compound, space group, system, theory, remark, result, experiment
B1 lanthanum monophosphide, -, under biaxial strain of -1.5% in the (001) plane, PBEsol, -, theoretical band-gap energy 0.00 eV, -
β-Sn, I41/amd, +3% biaxial strain in the (001) plane, PBE, -, cell volume per atom 29.6 Å³ per atom, "unstrained Sn (I41/amd): volume 27.06 Å³/atom (298 K, diffraction)"
NiCuAl3, P3m1, +3.6% shear strain between [1-100] and [0001], MS2, -, "near-Fermi-level density of states (DOS, window half-width ≈ 0.2 eV) 0.199 states/eV per atom", -
TiTaMo4, Amm2, +1.6% [001] uniaxial strain, PBE, -, cell volume per atom 16.2 Å³ per atom, -
PtPdSi2, Pmn21, +1% [010] uniaxial strain, PBE, -, longest Si–neighbour distance in the first coordination sphere 2.869 Å; average transverse strain -0.300 %, -
eta-AuSn4, Ccce, -, PET-OMAD-S (machine-learned potential), -, cell volume per atom 24.8 Å³ per atom, AuSn4 (Aea2): volume 24.84 Å³/atom (diffraction)
Tb2Ni17Si8P, Fmmm, -, PBE, -, cell volume per atom 12.3 Å³ per atom, -
WTiP2Cl2, P-6m2, with the lattice vectors of WCrP2Cl2, r2SCAN, -, "near-Fermi-level density of states (DOS, window half-width ≈ 0.2 eV) 0.666 states/eV per atom", -
CdZnTe2, P3m1, -, PBE+U, -, cell volume per atom 32.7 Å³ per atom, -
Pt2Pd2GeSi3, Pm, +1.5% [001] uniaxial strain, r2SCAN, -, cell length a 5.631 Å; lattice parameter b 3.537 Å; c-axis length 12.34 Å; crystal density 10.27 g/cc; nearest-neighbor distance averaged over all atoms 2.445 Å; shortest Pt nearest-neighbour distance 2.414 Å, -
C15 ScAl2, Fd-3m, 3 GPa, PET-OMat-S (machine-learned potential), -, cell volume per atom 17.6 Å³ per atom, -
cubic BaTiO3, Pm-3m, +0.8% biaxial strain in the (001) plane, PBE, -, E_strained − E_unstrained 1.380 meV atom⁻¹; mean in-plane normal stress in the tension-positive convention 2.385 GPa, -
AgCuCoSn, F-43m, -, WC, -, "near-Fermi-level density of states (DOS, window half-width ≈ 0.2 eV) 0.701 states/eV per atom; average band velocity magnitude at EF 4.322 10⁵ m/s; DOS spin polarization near EF -39.45 %; max. atomic spin moment ms 0.815 μ_B", -
δ-hafnium(III) nitride, -, -, LDA, -, "near-Fermi-level density of states (DOS, window half-width ≈ 0.2 eV) 0.293 states/eV per atom; average band velocity magnitude at EF 11.23 10⁵ m/s", -
rock-salt lead monoselenide, -, 1.5 GPa, GW (G0W0@PBE), -, theoretical band-gap energy 0.50 eV, "PbSe (cubic, Fm-3m) at ambient pressure: band gap 0.28 eV (298 K)"
YCu, Pm-3m, -, PET-MAD-S 1.6 (machine-learned potential), -, cell volume per atom 20.8 Å³ per atom, -
CdSc2S4, Fd-3m, -, LDA, -, formation energy from the elements -1.75 eV per atom, -
Ga5AlN6, P31m, -2% [11-20] uniaxial strain, PBE, -, cell length a 5.547 Å; c-axis length 5.226 Å; crystal density 5.556 g/cc; nearest-neighbor distance averaged over all atoms 1.929 Å; shortest Al nearest-neighbour distance 1.890 Å; longest Al–neighbour distance in the first coordination sphere 1.906 Å, -
aluminium oxide, R-3, -, HSE06@PBE, -, theoretical band-gap energy 7.75 eV, "Al2O3 (sapphire, R-3c): band gap 9.0 eV (300 K)"
ZrVN2, Pmmn, -, r2SCAN, -, theoretical band-gap energy 0.00 eV, -
NbTi3O8, Pmm2, under biaxial strain of +1.2% in the (010) plane, PBE, -, E_strained − E_unstrained 2.677 meV atom⁻¹; mean in-plane normal stress in the tension-positive convention 2.147 GPa, -
CoNi, P4/mmm, under biaxial strain of +0.75% in the (001) plane, LDA, -, theoretical band-gap energy 0.00 eV, -
Pb2SSe, R-3m, under biaxial strain of +3% in the (11-20) plane, PBE, -, c-axis length 21.81 Å; crystal density 7.361 g/cc; nearest-neighbor distance averaged over all atoms 3.047 Å; shortest Pb nearest-neighbour distance 3.024 Å; longest Pb–neighbour distance in the first coordination sphere 3.171 Å; strain along the (11-20) plane normal -2.119 %, -
hcp Ru, P63/mmc, "+3% biaxial strain in the (10-10) plane, other dimensions held", PBE, -, "near-Fermi-level density of states (DOS, window half-width ≈ 0.2 eV) 0.907 states/eV per atom; average band velocity magnitude at EF 6.121 10⁵ m/s; E_strained − E_unstrained 52.99 meV atom⁻¹; mean in-plane normal stress in the tension-positive convention 19.43 GPa", -
RuNi3, Pmmn, sheared by +2.25% between the [001] and [100] axes, PBEsol, -, nearest-neighbor distance averaged over all atoms 2.471 Å; shortest Ru nearest-neighbour distance 2.479 Å; longest Ru–neighbour distance in the first coordination sphere 2.527 Å, -
GaBNP, P-6m2, under biaxial strain of +0.5% in the (0001) plane, PBE+D3(BJ), -, cell volume per atom 15.6 Å³ per atom, -
WC-type vanadium(III) nitride, P-6m2, -, PBE, -, cell volume per atom 8.7 Å³ per atom, VN (Fm-3m): volume 8.79 Å³/atom (diffraction)
GaBNAs, P-6m2, with the lattice vectors of AlBNAs, PBE+D3(BJ), without LO-TO splitting, highest-frequency Γ mode without LO–TO splitting 951 1/cm, -
Sc2YAl3O9, Cmmm, -, PBE, -, cell volume per atom 9.9 Å³ per atom, -
Ga3Al2As4Sb, R3m, -, PET-MAD-S 1.6 (machine-learned potential), -, K0 61 GPa, -
Rb2WF4Cl2, P4/mmm, on the lattice of K2WF4Cl2, PBE, -, "near-Fermi-level density of states (DOS, window half-width ≈ 0.2 eV) 0.904 states/eV per atom", -
Al3P2As, P3m1, -, LDA, -, K0 85 GPa, -